DFT results

Measurements on KAs4O6I (P6/mmm) find a volume of 18.35 Å³/atom (diffraction). When KAs4O6I (P6/mmm, no. 191) is calculated with GGA-PBEsol, the cell volume per atom is 18.4 Å³ per atom.
When Ti3TaNb4Ru8 (P4mm, no. 99) (+1% equibiaxial strain in (100)) is calculated with PET-OMat-S (machine-learned potential), the total energy per atom referenced to zero strain is 3.258 meV per atom and the ⟨σ∥⟩ (tension positive) is 3.402 GPa.
Measurements on unstrained LuVO4 (I41/amd) find a highest zone-centre phonon of 900 cm⁻¹ (single crystal, polarized micro-Raman spectroscopy). When zircon-type LuVO4 (I41/amd) (+3% uniaxial strain along [001]) is calculated with GGA-PBE (remark: without LO-TO splitting), the highest Γ-point phonon frequency is 875 cm⁻¹.
We ran GLLB-SC on Sn2S3Se (Ima2, no. 46) (remark: doubtful) and found that its harmonic mean of the directional hole effective masses is 0.649 m_0.
When Ba2RuTaO6 (P4/mmm, no. 123) is calculated with MACE-MPA-0 (machine-learned potential), the bulk modulus K is 156 GPa.
We ran EAM (force field) on AgCuAl2 (P2/m, no. 10) (+2.4% equibiaxial strain in (001)) (remark: doubtful: it relaxed to a cell whose proportions differ from the given one's by over 8%) and found that its softest optical mode frequency at q = 0 (negative if unstable) is 86.50 cm⁻¹.
When LaYAl2O6 (R32) (+3.6% uniaxial strain along [11-20]) is calculated with GGA-PBEsol (remark: doubtful: the cells may differ in a second way, such as a distortion that only some of them made, so their differences needn't come from the stated change), the softest optical mode frequency at q = 0 (negative if unstable) is -81.47 cm⁻¹ and the ⟨ε∞⟩ is 4.507.
Measurements on Nb (Im-3m) find a density of 8.57 g/cm³ (at STP). We ran GGA-PBE on Nb (Fm-3m) and found that its theoretical density is 8.255 g/cm3, its average nearest-neighbour interatomic distance is 2.979 Å, its a-axis lattice constant is 4.212 Å and its average of the 12 shortest interatomic distances from the Nb site is 2.979 Å.
When CaAl2ZrO6 (R32) (at 1.5 GPa) is calculated with HSE06@PBE, the calculated band-gap energy is 5.71 eV.
When YbC6 (P63/mmc, no. 194) (-2.25% equibiaxial strain in (0001)) is calculated with GGA-PBEsol, the softest optical mode frequency at q = 0 (negative if unstable) is 56.60 cm⁻¹.
We ran GGA-PBEsol on ScInYGaN4 (P2/m) and found that its theoretical density is 6.444 g/cm3, its average nearest-neighbour interatomic distance is 2.211 Å, its a-axis lattice constant is 5.646 Å, its cell length b is 3.207 Å, its c-axis length is 5.667 Å and its cell angle beta (conventional cell) is 109.9 degrees.
We ran GGA-PBEsol on CrTaO4 (Pmn21, no. 31) (in the ferromagnetic phase) and found that its cell volume per atom is 11.8 Å³ per atom.
When SnGeS4 (Cmmm, no. 65) is calculated with GGA-PBE, the density of states N(E) averaged over approximately EF ± 0.2 eV is 0.160 states/eV per atom.
In the lab, unstrained Na3PS4 (P-421c) shows a band gap of 4.05 eV (powder, UV-vis diffuse reflectance). When beta-Na3PS4 ([111] axis strained uniaxially by +4.5%) is calculated with HSE06@PBE, the calculated band-gap energy is 3.26 eV.
We ran r2SCAN+SOC on HfMo3N4 (P-3m1) (-4.5% biaxial strain in the (0001) plane) and found that its density of states N(E) averaged over approximately EF ± 0.2 eV is 0.328 states/eV per atom.
We ran rev-vdW-DF2 on WSbBr (P-6m2, no. 187) and found that its theoretical density is 9.619 g/cm3, its average nearest-neighbour interatomic distance is 2.751 Å, its a-axis lattice constant is 3.219 Å, its c-axis length is 14.83 Å and its average of the 3 shortest interatomic distances from the Sb site is 2.819 Å.
When Pb2HfTiO6 (P4mm, no. 99) is calculated with MS2 (remark: doubtful: it includes the strain energy of another functional's geometry), the formation energy from the elements is -2.43 eV/atom.
We ran GGA-PBEsol on Sn2Ge3SiN8 (Cm, no. 8) (+1.5% equibiaxial strain in (001)) and found that its softest optical mode frequency at q = 0 (negative if unstable) is 121.0 cm⁻¹.
We ran DFT-LDA on γ-Ge3N4 (Fd-3m, no. 227) (-1% equibiaxial strain in (111)) and found that its calculated band-gap energy is 2.10 eV.
When Gd3Pd4Si4 (Immm, no. 71) is calculated with PBE+U, the cell volume per atom is 18.4 Å³ per atom.
When TaSTe (P-6m2, no. 187) is calculated with PBE+D3(BJ), the density of states N(E) averaged over approximately EF ± 0.2 eV is 1.107 states/eV per atom.
When Hg2PCl (P3m1, no. 156) is calculated with r2SCAN meta-GGA, the a-axis lattice constant is 4.315 Å, the c-axis length is 7.148 Å, the theoretical density is 6.736 g/cm3 and the average nearest-neighbour interatomic distance is 2.550 Å.
We ran PBE+D3(BJ) on TaReS2Se2 (P3m1) and found that its density of states N(E) averaged over approximately EF ± 0.2 eV is 0.751 states/eV per atom.
When a two-dimensional crystal of TaVNb2S8 (biaxial strain ε∥ = +2.4%) is calculated with WC, the density of states N(E) averaged over approximately EF ± 0.2 eV is 0.558 states/eV per atom, the spin polarization near EF is 28.86 % and the maximum spin magnetic moment on a single atom is 1.368 Bohr magnetons.
When Sn2SeTe (Amm2, no. 38) (-1.5% equibiaxial strain in (001)) is calculated with PBE0 (remark: doubtful), the calculated minimum direct energy gap is 1.122 eV.
When CsCl-type RuAl (-2% equibiaxial strain in (001)) is calculated with r2SCAN+rVV10, the density of states N(E) averaged over approximately EF ± 0.2 eV is 0.725 states/eV per atom and the mean Fermi speed is 5.952 10⁵ m/s.
When PbBi6Se10 (R-3m, no. 166) is calculated with GFN1-xTB (tight binding), the cell volume per atom is 25.7 Å³ per atom.
When Pt7Ni (P2/m, no. 10) is calculated with MACE-MPA-0 (machine-learned potential), the cell volume per atom is 15.2 Å³ per atom.
When NaZnCO3F (P-6m2, no. 187) is calculated with r2SCAN meta-GGA, the a-axis lattice constant is 4.874 Å, the c-axis length is 3.804 Å, the theoretical density is 3.551 g/cm3, the average nearest-neighbour interatomic distance is 1.626 Å, the minimum first-shell distance around O is 1.285 Å and the longest O–neighbour distance in the first coordination sphere is 1.285 Å.
We ran PET-OMat-S+D3(BJ) (machine-learned potential) on InGa3Te2Se2 (P3m1, no. 156) and found that its cell volume per atom is 28.4 Å³ per atom.
When TaNbC2 (P4/mmm) is calculated with GGA-PBEsol, the softest optical mode frequency at q = 0 (negative if unstable) is 182.6 cm⁻¹.
We ran GGA-PBEsol on CoAg2Al (P3m1, no. 156) (at 10 gigapascals) (remark: doubtful) and found that its net magnetic moment μ is 0.21 Bohr magnetons per atom.